compound, symmetry, case, theory, remark, result, lab value
Hf2CN, "Pmmn, No. 59", -0.8% biaxial strain in the (100) plane, PET-MAD-S 1.6 (machine-learned potential), -, E_strain 2.327 meV per atom; average in-plane stress (tensile positive) -3.925 GPa, -
CdZnSeTe, "I-4m2, No. 119", -, SevenNet-0 (machine-learned potential), -, volume per atom 29.7 Å³ per atom, -
TiBiFe2O6, "R3, No. 146", "+2.4% uniaxial strain along [1-100], other dimensions held", DFT (PBEsol), not the ground state, net magnetization 0.90 μB/atom, -
LaZn2GaAs, "P4/nmm, No. 129", -, PET-OMat-S (machine-learned potential), -, frequency of the lowest Γ-point optical mode (negative values denote imaginary frequencies) 36.91 cm-1, -
ScInAl2O6, "R3, No. 146", "+2% biaxial strain in the (11-20) plane, other dimensions held", TPSS, -, calculated band-gap energy 3.48 eV, -
HfNbV2O8, "C2/m, No. 12", spins alternating (110) planes, DFT (PBE), -, volume per atom 11.3 Å³ per atom, -
LiV4Cr3O12, "P1, No. 1", -, PBE+U, -, heat of formation -2.30 eV/atom, -
In2O3, "Pbcn, No. 60", +6.75% shear strain between [010] and [100], revTPSS, -, electron effective mass 0.12 mₑ, unstrained In2O3 (Ia-3): electron mass = 0.3 m_e (crystalline)
MgHfO3, "R3m, No. 160", on the lattice of MgTiO3, DFT (PBE), -, electron effective mass 0.37 mₑ, -
GaBP2, P3m1, -1.6% biaxial strain in the (0001) plane, PBE+D3(BJ), -, frequency of the lowest Γ-point optical mode (negative values denote imaginary frequencies) 107.7 cm-1, -
Pb2SnTiO6, "P2_1/c, No. 14", +3% biaxial strain in the (001) plane, DFT (PBEsol), -, volume per atom 13.2 Å³ per atom, -
Hg4Sn2S4TeSe, "Amm2, No. 38", -, DFT (PBE), -, volume per atom 24.8 Å³ per atom, -
Pb4SnSe5, "I4/mmm, No. 139", +2% biaxial strain in the (001) plane, DFT (PBE), -, lattice parameter a 4.464 angstrom; unit cell dimension c 30.82 angstrom; calculated density 7.259 g cm⁻³; ⟨dNN⟩ 3.060 angstrom; min. Pb–1NN distance 3.060 angstrom; maximum first-shell bond length around lead 3.157 angstrom, -
AgAl3, "C2/m, No. 12", -, EAM (force field), -, volume per atom 16.7 Å³ per atom, -
CuCNSe, "R3m, No. 160", on the lattice of CuCNS, DFT (PBEsol), -, ε(0) 6.8, -
CsNiFeAs2, "I-4m2, No. 119", -, PET-OMat-S (machine-learned potential), -, compression modulus 39 GPa, -
GaPO4, I-4, -, HSE06@PBE, -, calculated band-gap energy 6.80 eV, GaPO4 (P3121): band gap = 7.1 eV
Al2PAs, "P3m1, No. 156", -1.6% uniaxial strain along [0001], DFT (PBE), -, calculated lowest direct bandgap 1.832 eV, -
Ti2TaMoSe8, "Pmm2, No. 25", +1.2% biaxial strain in the (010) plane, r2SCAN+rVV10, -, mean density of states in a window of roughly ±0.4 eV centred on EF 0.473 states/eV per atom, -
FeCo2Ni, "P4/mmm, No. 123", +1% uniaxial strain along [100], DFT (PBE), -, mean density of states in a window of roughly ±0.2 eV centred on EF 0.928 states/eV per atom; spin polarization P close to the Fermi level -48.37 %; largest on-site spin moment 2.521 μ_B, -
wurtzite ZnS, -, -, DFT (PBEsol), without LO-TO splitting, highest-frequency Γ mode without LO–TO splitting 337 cm-1, ZnS (F-43m): highest zone-centre phonon = 276.9 cm⁻¹ (inelastic neutron scattering at room temperature)
YScGaN3, "P3m1, No. 156", -, DFT (r2SCAN), -, compression modulus 197 GPa, -
TaMoS2Se2, "P3m1, No. 156", -, PBE+D3(BJ), -, heat of formation -0.90 eV/atom, -
SnSb2Te4, -, "two-dimensional crystal, +2% biaxial strain in its plane", rSCAN, -, calculated band-gap energy 0.65 eV, -
Ga2Al3N5, "R3m, No. 160", +3% shear strain between [11-20] and [1-100], SevenNet-l3i5 (machine-learned potential), -, E_strain 3.799 meV per atom; τ 3.674 GPa, -
wurtzite SiGe, "P6_3mc, No. 186", -, HSE06@PBE, -, calculated band-gap energy 0.96 eV, "Si0.5Ge0.5 (alloy, amorphous): optical gap = 1.43 eV (film, hydrogenated a-Si,Ge:H, about 50 at.% Ge, magnetron sputtered, Tauc plot)"
Mg3FeSi2O8, "Pmc2_1, No. 26", +1.5% uniaxial strain along [010], SevenNet-0 (machine-learned potential), -, E_strain 1.628 meV per atom; uniaxial stress σ (positive in tension) 3.207 GPa, -
CrFeNi2, "Pmmm, No. 47", -, DFT (PBE), -, volume per atom 11.3 Å³ per atom, -
zinc-blende GaN, F-43m, -, GFN1-xTB (tight binding), without LO-TO splitting, highest-frequency Γ mode without LO–TO splitting 410 cm-1, highest zone-centre phonon = 552 cm⁻¹
Ba2Zr2Ti3O12, R-3, -, PET-OMat-S (machine-learned potential), -, volume per atom 13.2 Å³ per atom, -
Ba2AlTaO6, "P4/mmm, No. 123", -1% biaxial strain in the (001) plane, RPBE, doubtful, electron effective mass 0.42 mₑ, -
SnMoTe4, "P3m1, No. 156", -, r2SCAN+rVV10, -, volume per atom 29.3 Å³ per atom, -